Task: estimate the rev-vdW-DF2 result for orthorhombic Ag8SiS6 (remark: it relaxed far from the starting structure).
Answer: volume per atom 20 Å³ per atom
Measurements on it find a volume of 19.59 Å³/atom (diffraction).

Q: What does r²SCAN+D3 give for B1 RbCl?
A: The speed of sound for longitudinal waves is 3.22 km s⁻¹, the transverse acoustic velocity is 1.74 km s⁻¹ and the Debye characteristic temperature is 166 K.
Measurements on it find a longitudinal speed of sound of 3.07 km/s (rock salt, 300 K, Hill average of single-crystal elastic constants, ultrasonic pulse), a transverse speed of sound of 1.62 km/s (B1, polycrystal) and a Debye temperature of 168.8 K (NaCl structure, from elastic constants, near 0 K).

Q: What does OFR2 give for schreibersite (Fe3P)?
A: The spin magnetic moment μ_S on the iron atom is 2.28 Bohr magnetons.
Experiment gives Fe3P (I-4) an ordered moment of 2.12 μB (Fe3P type, for Fe, Fe(I) site, neutron diffraction).

Q: What does rVV10 give for La2Zr2O7 pyrochlore?
A: The elastic stiffness coefficient c33 is 263 GPa, the elastic stiffness coefficient c44 is 86.4 GPa and the elastic stiffness coefficient c66 is 86.4 GPa.

Q: What does r²SCAN+D4 give for rhombohedral Bi2Te3 in R-3m (remark: the highest polar mode's)?
A: The TO phonon wavenumber at the Brillouin zone centre is 136 cm-1.

Q: What does vdW-DF-cx give for chalcopyrite ZnGeP2?
A: The elastic stiffness coefficient c33 is 126 GPa, the elastic stiffness coefficient c44 is 64.8 GPa and the elastic stiffness coefficient c66 is 64.3 GPa.

Q: What does BLYP give for orthorhombic Zn4Si2O7(OH)2·H2O in Imm2?
A: The bulk modulus B is 75 GPa.
As measured, it has a bulk modulus of 70 GPa (hemimorphite, isothermal, pressure derivative fixed at 4, X-ray diffraction).

Task: estimate the PBE+U result for pyrophanite (MnTiO3).
Answer: a-axis length 5.187 Å and c lattice constant 14.506 Å
Experiment gives MnTiO3 (R-3) a = 5.136, c = 14.279 Å (ilmenite, ceramic, 300 K, hexagonal setting, powder XRD).

Q: What does r²SCAN0 give for B2 LuIr?
A: The spin magnetic moment μ_S on the iridium atom is 0.28 Bohr magnetons.

Task: estimate the PBE0 result for HoPO4 in I41/amd.
Answer: aggregate shear modulus 68.8 GPa, isotropic modulus of elasticity E 179 GPa, isotropic Poisson ratio ν 0.304, elastic stiffness coefficient c11 280 GPa, elastic stiffness coefficient c12 30.3 GPa and elastic stiffness coefficient c13 102 GPa
When it is measured, the Young's modulus is 170 GPa (polycrystal, 98% dense) and the Poisson's ratio is 0.299 (polycrystal, 98% dense).

Task: estimate the G0W0 and the Bethe-Salpeter equation, for the lowest exciton, which may be dark or indirect result for Ba3Bi2TeO9 in P-3c1 (on the r2SCAN structure) (remark: estimated for the indirect exciton, with the direct one at 3.50 eV).
Answer: computed optical (excitonic) gap 3.35 eV

Task: estimate the optB86b-vdW result for rock-salt RbBr.
Answer: a-axis length 6.859 Å
As measured, it has a = 6.85 Å (rock-salt, 298 K).

Task: estimate the optB86b-vdW result for thiospinel MnCr2S4.
Answer: net magnetic moment μ 0.1 Bohr magnetons per atom
As measured, MnCr2S4 (Fd-3m) has a saturation moment per atom of 0.1757 μB (single crystal, 1.8 K, SQUID magnetometry).

Task: estimate the BLYP result for otavite (CdCO3) in R-3c.
Answer: formation energy per atom -1.3 eV per atom
Measurements on it find a formation enthalpy of -747 kJ/mol (G0_1, 298 K).

Q: What does vdW-DF2 give for KCN in Pmmn?
A: The a-axis length is 4.193 Å, the lattice parameter b is 6.152 Å and the c lattice constant is 5.338 Å.
In experiments on it, a = 4.187 Å (45 K, time-of-flight neutron powder diffraction, on the paper's own axes).

Q: What does revTPSS give for wurtz-stannite AgCd2GaS4?
A: The volume per atom is 24 Å³ per atom.
Measurements on it find a volume of 23.30 Å³/atom (293 K, diffraction).

Task: estimate the HISS result for trigonal Cs3Bi2I6Cl3 in P-3m1 (after r2SCAN+rVV10 structural relaxation).
Answer: computed energy gap 2.9 eV
In experiments on Cs3Bi2I6Cl3 (P-3m1), the optical gap is 2.07 eV.

Task: estimate the r²SCAN0 result for rock-salt KCl in Fm-3m.
Answer: computed direct gap E_g^dir 7.57 eV
When KCl (Fm-3m) is measured, the band gap is 8.4 eV (direct).

Q: What does BEEF-vdW give for Na2Ti2As2O in I4/mmm (remark: in its own antiferromagnetic order)?
A: The net magnetic moment μ is 0.0 Bohr magnetons per atom.

Task: estimate the QSGW result for perite (PbBiO2Cl) (based on the r2SCAN crystal structure).
Answer: computed energy gap 4.3 eV
Experimentally, PbBiO2Cl (Cmcm) has an optical gap of 2.45 eV (at an unstated temperature, by diffuse reflectance, on a powder).

Q: What does HSEsol give for hexagonal V2CAs in P63/mmc?
A: The a-axis length is 3.061 Å and the c lattice constant is 11.071 Å.
In the lab, it shows a = 3.11, c = 11.3 Å (MAX phase).

Task: estimate the PBE+D3 result for bcc Ba.
Answer: bulk modulus B 9 GPa
Experimentally, it has a bulk modulus of 10.3 GPa (300 K).

Task: estimate the optB86b-vdW result for cubic Ru2VGe in Fm-3m.
Answer: volume per atom 13 Å³ per atom

Q: What does r²SCAN+D4 give for FeB-type YPt?
A: The formation energy per atom is -1.3 eV per atom.
Experiment gives it a formation enthalpy of -208 kJ/mol (powder, direct synthesis calorimetry at 1473 K).

Task: estimate the MS2 result for L12 Fe3Pt.
Answer: spin magnetic moment μ_S on the iron atom 2.72 Bohr magnetons and spin magnetic moment μ_S on the platinum atom 0.11 Bohr magnetons
Experimentally, it has an ordered moment of 2.7 μB (ordered fcc, for Fe) and an ordered moment of 0.5 μB (Cu3Au type, for Pt, 4.2 K, atomically ordered).

Task: estimate the CAM-B3LYP result for K3SmAs2S8 in C2/c (on the r2SCAN+rVV10 structure) (remark: 4f levels left out).
Answer: computed direct gap E_g^dir 5.74 eV
Experiment gives it a band gap of 2.2 eV (UV/vis/NIR spectroscopy).

Q: What does DFT-LDA give for tetragonal EuIr2Si2 in I4/mmm (remark: in its own antiferromagnetic order)?
A: The net magnetic moment μ is 0.0 Bohr magnetons per atom.

Task: estimate the revPBE result for BaIn2O4 in P21/c.
Answer: formation energy per atom -1.7 eV per atom

Q: What does r²SCAN give for rhombohedral K2Mg(CO3)2 in R-3m?
A: The volume per atom is 12 Å³ per atom.

Task: estimate the PET-MAD (a learned potential that was trained on r²SCAN), at its own relaxed structure and not DFT's result for monoclinic B4C in Cm.
Answer: formation energy per atom -0.1 eV per atom
When B4C (R-3m) is measured, the formation enthalpy is -71.1 kJ/mol (298.15 K).

Task: estimate the revPBE result for monoclinic Ag7PbP3S12 in P21/c (remark: it relaxed far from the starting structure).
Answer: volume per atom 25 Å³ per atom
In the lab, it shows a volume of 21.37 Å³/atom (293 K, diffraction).

Task: estimate the PBE0 result for paraelectric SbSI.
Answer: formation energy per atom -0.3 eV per atom
As measured, SbSI (phase not stated) has a formation enthalpy of -25.4 kcal/mol (vapour pressure measurement).